| crystal | symmetry | case | functional | remark | result | measured |
|---|---|---|---|---|---|---|
| Ni$_3$MnSe$_4$ | P$\bar{4}$3m, cubic | - | r²SCAN | - | lattice constant a 5.322 Å | - |
| CaF2 | Fm-3m | Ti substituting for Ca, 1 in 16 | HSE | - | lattice constant a 5.448 Å; mean dopant-site bond length (CN = 8) 2.291 Å; ΔV$_{atom}$/V$_{atom}$ -1.053 % | - |
| ordered Sn$_{0.2}$Ge$_{0.6}$Si$_{0.2}$ | Cm, monoclinic | indium atom occupying a germanium lattice site (In$_\text{Ge}$) (site 1 of 6), substitution level 1/18 | r²SCAN | - | lattice constant a 13.65 Å; cell length b 4.116 Å; unit-cell edge length c 10.10 Å; mean dopant-site bond length (CN = 4) 2.657 Å; ΔV$_{atom}$/V$_{atom}$ 1.547 % | - |
| Sr7In3O2 | P2/m | - | r²SCAN | - | lattice constant a 5.116 Å; cell length b 5.268 Å; unit-cell edge length c 12.98 Å | - |
| Ag2Cu | P-3m1 | - | r²SCAN | - | lattice constant a 2.828 Å; unit-cell edge length c 20.12 Å | - |
| Na2HOBr | P21/m | - | HSE | - | lattice constant a 6.321 Å; cell length b 3.748 Å; unit-cell edge length c 7.535 Å; density ρ 2.789 g cm⁻³; mean nearest-neighbour distance 1.880 Å; angle between the a and c axes of the conventional cell 107.7 deg | - |
| Mn3WO6 | R3 | - | HSE | - | lattice constant a 5.314 Å; unit-cell edge length c 14.10 Å | a = 5.323, c = 14.059 Å (Ni3TeO6-type, 290 K, hexagonal setting, combined synchrotron X-ray and neutron powder Rietveld refinement) |
| ordered La$_3$In$_{0.75}$Ga$_{0.25}$ | P4/mmm, tetragonal | hafnium atom occupying a lanthanum lattice site (Hf$_\text{La}$) (site 3 of 5), substitution level 1/24 | r²SCAN | - | lattice constant a 4.987 Å; unit-cell edge length c 20.24 Å; mean dopant-site bond length (CN = 12) 3.436 Å; ΔV$_{atom}$/V$_{atom}$ -1.684 % | - |
| FeCo | P$\bar{6}$m2, hexagonal | manganese atom occupying an iron lattice site (Mn$_\text{Fe}$), substitution level 1/18 | r²SCAN | - | lattice constant a 2.475 Å; unit-cell edge length c 4.310 Å; mean dopant-site bond length (CN = 12) 2.544 Å; ΔV$_{atom}$/V$_{atom}$ 0.541 % | - |
| lacunar spinel GaV$_4$Se$_8$ | F$\bar{4}$3m, cubic | iron atom occupying a vanadium lattice site (Fe$_\text{V}$), 25% Fe substitution | GGA-PBEsol | - | lattice constant a 9.943 Å; mean dopant-site bond length (CN = 9) 2.586 Å; ΔV$_{atom}$/V$_{atom}$ -3.142 % | - |
| AlCu$_4$ | P$\bar{3}$m1, trigonal | - | r²SCAN | - | lattice constant a 2.623 Å; unit-cell edge length c 20.39 Å; density ρ 7.681 g cm⁻³; mean nearest-neighbour distance 2.536 Å; shortest interatomic distance 2.527 Å | - |
| cassiterite (SnO$_2$) | - | sodium atom occupying a tin lattice site (Na$_\text{Sn}$), 25% Na substitution | r²SCAN | - | lattice constant a 4.840 Å; unit-cell edge length c 3.294 Å; mean dopant-site bond length (CN = 6) 2.241 Å; ΔV$_{atom}$/V$_{atom}$ 6.344 % | - |
| CoFeMnTi | F$\bar{4}$3m, cubic | - | r²SCAN | doubtful | lattice constant a 5.855 Å; density ρ 7.202 g cm⁻³; mean nearest-neighbour distance 2.535 Å; shortest interatomic distance 2.535 Å | - |
| PdZrSi | Pnma, orthorhombic | hafnium atom occupying a zirconium lattice site (Hf$_\text{Zr}$), substitution level 1/8 | r²SCAN | - | lattice constant a 6.635 Å; cell length b 3.887 Å; unit-cell edge length c 7.613 Å; mean dopant-site bond length (CN = 15) 3.057 Å; ΔV$_{atom}$/V$_{atom}$ -0.303 % | - |
| Ga$_2$Ir$_2$LaSr | P$\bar{3}$m1, trigonal | copper atom occupying an iridium lattice site (Cu$_\text{Ir}$), substitution level 1/8 | r²SCAN | - | lattice constant a 4.294 Å; unit-cell edge length c 8.639 Å; mean dopant-site bond length (CN = 3) 2.488 Å; ΔV$_{atom}$/V$_{atom}$ -0.006 % | - |
| In2AlN3 | I-4m2 | - | HSE | - | lattice constant a 3.366 Å; unit-cell edge length c 14.39 Å; density ρ 6.080 g cm⁻³; mean nearest-neighbour distance 2.036 Å; shortest interatomic distance 1.935 Å | - |